First-principles data

DFT-r2SCAN gives the (101) surface of Zr2Ta2C3 in C2/m a surface energy of 2.27 J/m². DFT-HSE06 predicts that Li5Mn6O12 in P1 has a highest vibration at Γ, without the longitudinal shift, in HSE06 of 662 cm⁻¹, a strength of the strongest infrared line in HSE06 of 4598 km/mol per formula unit, a strength per volume of all the infrared lines in HSE06 of 80.11 km/mol per Å³, a share of the strongest infrared line in the strength of all, in HSE06 of 26 % and a frequency of the strongest infrared line in HSE06 of 477 cm⁻¹. DFT-r2SCAN gives LuCu<sub>2</sub>O<sub>4</sub> (101) in #88 (remark: may be polar) a surface energy of 1.60 J/m². r²SCANh predicts that spinel ZnGa2O4 in Fd-3m has a computed least direct gap of 4.41 eV, a density of 6.24 g/cm³ and an energy above competing phases of -55 meV/atom. As measured, it has a density of 6.1544 g/cm³. DFT-r2SCAN gives CsGaS<sub>2</sub>-mC16 a computed least direct gap of 3.77 eV. DFT-r2SCAN predicts that Ag<sub>2</sub>GeTeS<sub>2</sub> in #9 has a shear modulus of 13 GPa and a Young's modulus of 37 GPa. DFT-HSE06 predicts that Er2Si2O7 in C2/m (remark: 4f levels left out) has a computed band gap of 6.59 eV. DFT-r2SCAN predicts that Ti<sub>3</sub>SnN in #63 has a volume of 14.9 Å³ per atom. DFT-r2SCAN gives TiTaNi<sub>6</sub> in #187 a net moment of 0.00 μB per atom. r²SCAN+rVV10 predicts that SnV<sub>4</sub>O<sub>12</sub> (11-1) in #5 (remark: may be polar) has a surface energy of 0.67 J/m². DFT-r2SCAN predicts that ThOTe in P4/nmm has an energy of formation of -2.90 eV per atom. DFT-r2SCAN gives SrPtO<sub>3</sub> in #221 a ratio of the second-greatest to the greatest of the three principal plasma energies of 1, a share of sunlight that a flat surface absorbs of 54 %, a transmittance of daylight through a film 200 nm thick of 1 %, a plasmonic quality −ε1/ε2 at 555 nm of 0.31, a reflectance at 555 nm of 30 % and a contrast of the reflectance between polarisations at 555 nm of 0 points. r²SCAN+rVV10 predicts that 3R-molybdenum(IV) telluride has an energy of formation of -0.30 eV per atom. As measured, MoTe2 (P21/m) has a formation enthalpy of -84 kJ/mol, or -0.2902 eV/atom (powder, 298.15 K, quoted from O'Hare and Hope). rev-vdW-DF2 predicts that Ge<sub>2</sub>As<sub>2</sub>Te<sub>5</sub> in #164 has an energy of formation of -0.04 eV per atom. r²SCAN+rVV10 gives Li<sub>4</sub>Ba<sub>3</sub>Bi<sub>4</sub> (121) in #71 a surface energy of 0.60 J/m². DFT-r2SCAN predicts that V<sub>2</sub>SiC in #194 has a resistivity at 300 K of a square wire 8 nm wide in r2SCAN, with any correction for spin-orbit coupling of 41.7 μΩ cm, a Drude lifetime of the electrons at 300 K in r2SCAN, with any correction for spin-orbit coupling of 18.3 fs, a phonon-limited resistivity at 77 K by Ziman's formula in r2SCAN, with any correction for spin-orbit coupling of 1.51 μΩ cm, a plasma energy in r2SCAN, with any correction for spin-orbit coupling of 3.47 eV, a rise of the phonon-limited resistivity with temperature at 300 K of 0.466 % per K and a ratio of the highest to the lowest resistivity by direction in r2SCAN, with any correction for spin-orbit coupling of 1.10.